1. CsCl-type TmZn: rev-vdW-DF2 bulk modulus 69 GPa; vs measured: bulk modulus = 70.7 GPa (300 K)
2. beryl (Be3Al2Si6O18): SCAN volume 11.6 Å³/atom; vs measured: volume = 11.63 Å³/atom (diffraction)
3. tetragonal Na3MoO4Cl (No. 129): r2SCANh calculated least direct gap 5.77 eV
4. Ce7Ni3 (P63mc): PBE+D3 (remark: it relaxed far from the starting structure) spin moment of Ce 0.00 μB
5. trigonal ZrSeS (No. 156): BEEF-vdW formation energy -1.46 eV/atom
6. hexagonal Na3Sb: B3LYP calculated band gap 1.39 eV; vs measured: band gap = 1.1 eV (hexagonal, n-type photocathode)
7. orthorhombic KY(TeO3)2 (No. 62): r2SCAN+D3 lattice constant a 13.473 Å, lattice constant b 6.011 Å, lattice constant c 8.400 Å; vs measured: a = 13.563, b = 5.991, c = 8.56 Å (298 K, diffraction, on the paper's own axes)
8. orthorhombic OsB2: SCAN elastic constant C33 793 GPa, elastic constant C44 181 GPa, elastic constant C66 211 GPa
9. orthorhombic Tm2ZnS4 (No. 62): PBEsol (remark: 4f levels left out) calculated band gap 2.19 eV; vs measured: band gap = 3.6 eV (olivine type)
10. hexagonal VB2: PBE0 bulk modulus 317 GPa; vs measured: bulk modulus = 286 GPa
11. monoclinic Ni3Sn4 (No. 12): OFR2 formation energy -0.22 eV/atom; vs measured: formation enthalpy = -177.3 kJ/mol
12. α-CdSO4 (Pmn21): B3LYP formation energy -1.41 eV/atom; vs measured: formation enthalpy = -933.2 kJ/mol (powder, standard thermochemical table)